In₃Ag₂Co₂Sb₃ [P3m1], -3.6% axial strain in the [1-100] direction
functional: DFT-r2SCAN
lattice parameter along the a axis: 4.099 Å
cell length c: 14.20 Å
density ρ: 8.196 g/cm³
mean nearest-neighbour (NN) spacing: 2.652 Å
shortest In–neighbor distance in the first coordination shell: 2.603 Å
distance from In to its farthest first-shell neighbor: 3.188 Å

brannerite-type ZnV₂O₆ [C2/m], -1.5% isotropic strain within the (010) plane
functional: DFT-r2SCAN
lattice parameter along the a axis: 9.122 Å
unit-cell parameter b: 3.533 Å
cell length c: 6.476 Å
density ρ: 4.518 g/cm³
mean nearest-neighbour (NN) spacing: 1.745 Å
shortest O–neighbor distance in the first coordination shell: 1.668 Å
expt.: ZnV2O6 (C2/m): a = 9.245, b = 3.528, c = 6.573 Å (powder XRD, on the paper's own axes); unstrained ZnV2O6 (C2): density 4350 kg/m³

KLaSn₂O₆ [P4/mmm]
functional: DFT-r2SCAN
lattice parameter along the a axis: 4.055 Å
cell length c: 8.167 Å
density ρ: 6.325 g/cm³
mean nearest-neighbour (NN) spacing: 2.186 Å
shortest O–neighbor distance in the first coordination shell: 2.006 Å
distance from O to its farthest first-shell neighbor: 2.077 Å

Zr₅Te₄ [I4/m]
functional: DFT-r2SCAN
lattice parameter along the a axis: 10.86 Å
cell length c: 3.881 Å
density ρ: 7.012 g/cm³
mean nearest-neighbour (NN) spacing: 2.953 Å
shortest Zr–neighbor distance in the first coordination shell: 2.936 Å
distance from Zr to its farthest first-shell neighbor: 3.176 Å
expt.: a = 10.766, c = 3.842 Å (293 K, diffraction)

Na₂ZnSnSe₄ [I-42m], P = 1 GPa
functional: DFT-HSE06
lattice parameter along the a axis: 7.599 Å
cell length c: 6.546 Å
density ρ: 4.797 g/cm³
mean nearest-neighbour (NN) spacing: 2.690 Å
shortest Sn–neighbor distance in the first coordination shell: 2.530 Å
distance from Sn to its farthest first-shell neighbor: 2.530 Å

B2 TaRu
functional: DFT-r2SCAN
lattice parameter along the a axis: 3.159 Å
density ρ: 14.85 g/cm³
mean nearest-neighbour (NN) spacing: 2.736 Å
shortest Ta–neighbor distance in the first coordination shell: 2.736 Å
distance from Ta to its farthest first-shell neighbor: 2.736 Å
expt.: a = 3.187 Å (diffraction); TaRu (L1_0, P4/mmm): density 14.83 g/cm³

Ti₂PtNiSi₂ [R3m], +1.2% axial strain in the [11-20] direction
functional: DFT-r2SCAN
lattice parameter along the a axis: 4.040 Å
cell length c: 19.77 Å
density ρ: 7.175 g/cm³
mean nearest-neighbour (NN) spacing: 2.423 Å
shortest Pt–neighbor distance in the first coordination shell: 2.503 Å
distance from Pt to its farthest first-shell neighbor: 2.550 Å

Ti₈CoPd₃ [P4/mmm]
functional: DFT-PBEsol
lattice parameter along the a axis: 3.035 Å
cell length c: 19.68 Å
density ρ: 6.970 g/cm³
mean nearest-neighbour (NN) spacing: 2.676 Å
shortest Co–neighbor distance in the first coordination shell: 2.583 Å
distance from Co to its farthest first-shell neighbor: 2.583 Å

CdZn₄Se₄Te [R3m], +1% isotropic strain within the (0001) plane
functional: DFT-HSE06
lattice parameter along the a axis: 4.175 Å
cell length c: 51.00 Å
density ρ: 5.288 g/cm³
mean nearest-neighbour (NN) spacing: 2.514 Å
shortest Se–neighbor distance in the first coordination shell: 2.468 Å
distance from Se to its farthest first-shell neighbor: 2.636 Å

Rb₂PuO₂Cl₄ [C2/m], +1.6% isotropic strain within the (001) plane
functional: DFT-PBEsol
lattice parameter along the a axis: 11.59 Å
unit-cell parameter b: 7.556 Å
cell length c: 5.516 Å
density ρ: 4.073 g/cm³
mean nearest-neighbour (NN) spacing: 2.506 Å
shortest Pu–neighbor distance in the first coordination shell: 1.748 Å
expt.: Rb2PuO2Cl4 (C2/m): a = 11.383, b = 7.534, c = 5.503 Å (100 K, X-ray diffraction, on the paper's own axes)

Mg₂Hg₂SSe₃ [R3m], +0.75% axial strain in the [1-100] direction
functional: DFT-HSE06
lattice parameter along the a axis: 4.266 Å
cell length c: 41.38 Å
density ρ: 5.522 g/cm³
mean nearest-neighbour (NN) spacing: 2.568 Å
shortest Se–neighbor distance in the first coordination shell: 2.579 Å
distance from Se to its farthest first-shell neighbor: 2.672 Å

Bi₃SbS₃ [P2₁/m], -1% isotropic strain within the (100) plane
functional: DFT-r2SCAN
lattice parameter along the a axis: 8.940 Å
unit-cell parameter b: 4.118 Å
cell length c: 11.88 Å
density ρ: 6.425 g/cm³
mean nearest-neighbour (NN) spacing: 2.717 Å
shortest Sb–neighbor distance in the first coordination shell: 2.947 Å

TiMnFe₂Ir₂Al₂ [P-4m2]
functional: DFT-PBEsol
lattice parameter along the a axis: 4.150 Å
cell length c: 5.884 Å
density ρ: 10.70 g/cm³
mean nearest-neighbour (NN) spacing: 2.533 Å

IrPtCo6Si4 [Pm], +1% biaxial strain in the (001) plane
functional: DFT-PBEsol
lattice parameter along the a axis: 5.181 Å
unit-cell parameter b: 3.769 Å
cell length c: 7.001 Å
density ρ: 10.37 g/cm³
mean nearest-neighbour (NN) spacing: 2.293 Å
shortest Ir–neighbor distance in the first coordination shell: 2.407 Å

Ni₂Cu₄Al [R3m]
functional: DFT-PBEsol
lattice parameter along the a axis: 2.561 Å
cell length c: 42.35 Å
density ρ: 8.256 g/cm³
mean nearest-neighbour (NN) spacing: 2.482 Å
shortest Al–neighbor distance in the first coordination shell: 2.432 Å
distance from Al to its farthest first-shell neighbor: 2.567 Å

Nb3Au2 [I4/mmm], +1.5% uniaxial strain along [001]
functional: DFT-r2SCAN
lattice parameter along the a axis: 3.383 Å
cell length c: 15.51 Å
density ρ: 12.58 g/cm³
mean nearest-neighbour (NN) spacing: 2.844 Å
shortest Au–neighbor distance in the first coordination shell: 2.844 Å
distance from Au to its farthest first-shell neighbor: 3.383 Å
expt.: unstrained Nb3Au2 (I4/mmm): a = 3.38, c = 15.18 Å (diffraction)